Calculated properties

HSE06 gives cubic BaTiO3 [Pm-3m] a computed energy gap of 3.2 eV. When it is measured, the band gap is 3.41 eV (thermal gap from high-temperature equilibrium conductivity (above 600 C), conductivity minimum vs PO2).

GW (G₀W₀@PBEsol) gives Rb2PtC2 [P-3m1] a computed energy gap of 1.6 eV.

AM05 gives Sr2HfSnO6 [C2/m] a computed energy gap of 4.1 eV.

PBE predicts that BaPbTi2O6 [Amm2] has a computed energy gap of 2.3 eV.

PBE+D3(BJ) gives WMoS4 [P-6m2] (-1% biaxial strain in the (0001) plane) a computed energy gap of 0.8 eV. Measurements on unstrained WMoS4 (alloy, P63/mmc) find a band gap of 1.4 eV (photoluminescence at ambient conditions).

PBEsol predicts that ordered Ba0.5Sr0.5ZrO3 [Amm2] has a computed energy gap of 3.3 eV.

HSE06 predicts that SrSnHf2O6 [P4/mmm] (pressurized to 2 GPa) has a computed energy gap of 4.1 eV.

LDA predicts that Pb6Se5Te [P-6m2] has a computed energy gap of 0.8 eV.

SCAN predicts that TiRuPd2Si8 [P2/m] (pressurized to 4 GPa) has a computed energy gap of 0.0 eV.

r2SCANh gives Sc2AlN3 [Immm] (-3% biaxial strain in the (001) plane) a computed energy gap of 1.3 eV.

HSE06@PBE gives Ca2NI [R-3m] (-3% uniaxial strain along [11-20], other dimensions held) a computed energy gap of 3.3 eV.

PBE0 predicts that CuAu2TeS3I [Cm] (with the lattice vectors of CuAg2TeS3I) has a computed energy gap of 1.3 eV.

PBE0 predicts that SiO2 [I4/mcm] has a computed energy gap of 7.4 eV. Experimentally, SiO2 (phase not stated) has a band gap of 9.0 eV (300 K).

HSE06 predicts that ordered Sc0.5In0.5N [R-3m] has a computed energy gap of 3.1 eV.

LDA predicts that SbBN2 [Cm] (with the lattice vectors of AlBN2) has a computed energy gap of 0.0 eV.

PBE+D3(BJ) predicts that ordered W0.5Mo0.5Te2 [P2_1/m] ((001) plane strained biaxially by +1.6%, remaining dimensions unchanged) has a computed energy gap of 0.0 eV.

PBEsol predicts that CuGaOTe [P3m1] (pressurized to 3 GPa) has a computed energy gap of 0.0 eV.

HSE03 gives CsCu2Br3 [Cmcm] (+1% uniaxial strain along [010]) a computed energy gap of 2.8 eV. As measured, unstrained CsCu2Br3 (Cmcm) has an optical gap of 3.89 eV (powder, photoluminescence excitation peak at room temperature).

LDA+U predicts that Sn2SbNbO6 [Amm2] has a computed energy gap of 1.2 eV.

PBE predicts that ordered Ta0.5Nb0.5N [P-6m2] (uniaxial [11-20] strain of +1.5%) has a computed energy gap of 0.0 eV.

LDA predicts that WNb3S8 [P-6m2] (+2% biaxial strain in the (0001) plane, other dimensions held) has a computed energy gap of 0.0 eV.

r2SCAN+rVV10 predicts that Pb2Cr2Te5 [P-3m1] has a computed energy gap of 0.0 eV.

HSE06 gives Cs2SnI6 [Fm-3m] (+1% uniaxial strain along [001]) a computed energy gap of 1.0 eV.

LDA gives ordered Sn0.125Si0.875 [P-43m] (uniaxial [110] strain of +1.5%) (remark: doubtful: the gap is so narrow that the bands may be crossed or inverted) a computed energy gap of 0.1 eV.

PBEsol predicts that MgFe2O4 [I41/amd] (+0.8% biaxial strain in the (100) plane) has a computed energy gap of 0.0 eV.

PBEsol predicts that Co2PtSi6 [Immm] (-1.5% biaxial strain parallel to (100)) has a computed energy gap of 0.0 eV.

PBE+D3(BJ) predicts that ZrSSe [P2_1/m] (with the lattice vectors of SnSSe) has a computed energy gap of 0.5 eV. Measurements on ZrSSe (P-3m1) find a band gap of 1.46 eV (single crystal, n-type, approximate).

PBEsol gives RbAlH4 [I-4m2] a computed energy gap of 3.7 eV.

RPBE predicts that Bi2MoO6 [Cmce] (pressurized to 12 GPa) has a computed energy gap of 0.0 eV. Experimentally, Bi2MoO6 (Pca21) at ambient pressure has a band gap of 2.7 eV (approximate value).

PBE0@PBE predicts that ordered Sn0.125Si0.875C [Cm] (uniaxial [001] strain of -4.5%) has a computed energy gap of 2.9 eV.

HSE06@PBE predicts that a two-dimensional structure of W2MoS6 (+2.4% in-plane uniaxial strain perpendicular to the shortest lattice vector) has a computed energy gap of 2.3 eV.

MS2 predicts that In2Al2N3P [Pmm2] has a computed energy gap of 0.0 eV.